tetragonal ZrO2, +0.75% (110) biaxial strain
functional: PBE
relative change in the (110) interplanar spacing: -0.307 %

tetragonal WSi2 [I4/mmm], uniaxial strain ∥ [100]: -3%
functional: rev-vdW-DF2
volume per atom: 13.4 Å³ per atom
measured: unstrained WSi2 (I4/mmm): volume = 13.48 Å³/atom (diffraction)

Mg2TiGeO6 [R3], at 20 GPa
functional: PBEsol
directionally averaged hole effective mass (harmonic mean): 1.525 m_0

rhombohedral TaWC2 [R-3m], uniaxial strain ∥ [1-100]: +1.6%, transverse dimensions constant
functional: PBEsol
electronic density of states near the Fermi level (within about 0.2 eV): 0.379 states/eV per atom
average Fermi velocity: 7.276 10⁵ m/s
energy relative to the unstrained structure: 5.240 meV atom⁻¹
uniaxial stress σ (positive in tension): 9.639 GPa

orthorhombic W2Co2CuAl3 [Pmmm], at 4 GPa
functional: PBE
volume per atom: 13.2 Å³ per atom

SiGe [P63/mmc]
functional: LDA
transverse sound velocity v_t of the polycrystalline aggregate: 2.576 km/s
elastic Debye temperature θ_D: 333.0 K

tetragonal ordered Ga0.5Al0.5N [P4/mmm], uniaxial strain ∥ [001]: -1%
functional: PET-OMAD-S (machine-learned potential)
volume per atom: 8.8 Å³ per atom

orthorhombic EuPtSb [Pnma]
functional: PBE+U
volume per atom: 24.3 Å³ per atom

trigonal Hf3PtS3Se5 [P3m1]
functional: LAK
remark: doubtful: it includes the strain energy of another functional's geometry
formation enthalpy: -1.33 eV per atom

cubic SrHfO3 [Pm-3m], fixed SrTiO3 cell
functional: PBE
Poisson's ratio ν_H in the Hill approximation: 0.298
polycrystalline longitudinal sound velocity: 7.508 km/s
transverse sound velocity v_t of the polycrystalline aggregate: 4.026 km/s
elastic Debye temperature θ_D: 580.7 K
measured: unstrained SrHfO3 (orthorhombic perovskite, Pnma): longitudinal speed of sound = 6118 m/s (ceramic, 298 K, 91% dense, ultrasonic pulse-echo), transverse speed of sound = 3531 m/s (ceramic, 298 K, 91% dense, ultrasonic pulse-echo), Debye temperature = 490 K (ceramic, from elastic constants, 91% dense, ultrasonic pulse-echo)

orthorhombic PbTiO3 [Amm2], fixed BaTiO3 cell
functional: PBEsol
mean electronic dielectric constant ε_∞: 7.329
polarization-averaged long-wavelength refractive index: 2.707
measured: unstrained PbTiO3 (P4mm): electronic permittivity = 6.25, refractive index = 2.668 (ceramic, at 633 nm, 300 K, ellipsometry)

rhombohedral PbCdSe2 [R-3m], +3% (0001) biaxial strain
functional: SevenNet-0 (machine-learned potential)
energy relative to the unstrained structure: 10.34 meV atom⁻¹
avg. in-plane stress (+ = tension): 1.978 GPa

tetragonal Ti2CN [P4/mmm], uniaxial strain ∥ [100]: +1.6%
functional: PBEsol
volume per atom: 9.7 Å³ per atom

monoclinic Y6InGaN8 [C2/m]
functional: LDA
computed band gap E_g: 0.78 eV

trigonal ordered SnS1.75Se0.25 [P3m1]
functional: PBEsol
computed minimum vertical band gap: 1.176 eV

hexagonal FeTaN2 [P-6m2]
functional: PET-OMat-S (machine-learned potential)
lowest optical-branch frequency at the BZ center (negative for an imaginary mode): 102.2 1/cm

monoclinic GeSi11 [Cm]
functional: Tersoff (force field)
VRH shear modulus G: 52.52 GPa
Hill-averaged Young's modulus: 133.2 GPa
Poisson's ratio ν_H in the Hill approximation: 0.268
hardness (Vickers, empirical estimate): 7.930 GPa
polycrystalline longitudinal sound velocity: 7.972 km/s
transverse sound velocity v_t of the polycrystalline aggregate: 4.486 km/s

hexagonal TbSm2Ni12Zn3 [P6/mmm]
functional: PBE
unit-cell parameter a: 8.602 Å
lattice parameter c: 4.004 Å

In3GaP4 [P-43m]
functional: PBE+D3(BJ)
VRH shear modulus G: 35.31 GPa
Hill-averaged Young's modulus: 90.76 GPa
C11: 101.2 GPa
C12: 55.06 GPa
C44: 46.94 GPa

α-quartz GeO2
functional: PBEsol
lowest optical-branch frequency at the BZ center (negative for an imaginary mode): 114.0 1/cm

monoclinic ordered Mg0.25Zn0.75O [Cm], +1.5% (001) biaxial strain
functional: PW91
computed band gap E_g: 1.32 eV
measured: Mg0.25Zn0.75O (alloy, wurtzite, P63mc): band gap = 3.8 eV (film, 300 K, optical absorption)

monoclinic Ag2PbO2 [C2/c]
functional: WC
volume per atom: 17.3 Å³ per atom
measured: volume = 17.30 Å³/atom (diffraction)

cubic CsRbPtCl6 [F-43m], at 4 GPa
functional: PET-MAD-S 1.6 (machine-learned potential)
remark: without LO-TO splitting
highest optical phonon frequency at Γ: 353 1/cm

rhombohedral PbLa2SnO6 [R3]
functional: rSCAN
remark: doubtful: it includes the strain energy of another functional's geometry
formation enthalpy: -2.64 eV per atom

rhombohedral TiRuCN [R3m]
functional: PET-MAD-S 1.6 (machine-learned potential)
C11: 427.3 GPa
C12: 172.7 GPa
C13: 97.73 GPa
C33: 285.9 GPa
C44: -2.89 GPa

tetragonal FeCuZnAl [P4mm], at 8 GPa
functional: PBE
net spin moment: 0.49 μB per atom

Al3As2Sb [Imm2]
functional: LDA
remark: without LO-TO splitting
highest optical phonon frequency at Γ: 359 1/cm

rhombohedral Ga5PAsSb3 [R3m]
functional: r²SCAN
remark: doubtful: it includes the strain energy of another functional's geometry
formation enthalpy: -0.27 eV per atom

CdHg2ZnTe4 [Pmm2]
functional: PBE
volume per atom: 34.8 Å³ per atom

PrBi2O4I [P4/mmm], at 16 GPa
functional: r²SCAN
electronic density of states near the Fermi level (within about 0.2 eV): 0.176 states/eV per atom
spin polarization P close to the Fermi level: 86.63 %
maximum site-projected spin moment: 1.733 μ_B

trigonal Ga5InN6 [P3m1]
functional: PBEsol
volume per atom: 12.0 Å³ per atom

cubic In4AsN3 [P-43m], uniaxial strain ∥ [001]: -0.75%
functional: GFN1-xTB (tight binding)
volume per atom: 19.4 Å³ per atom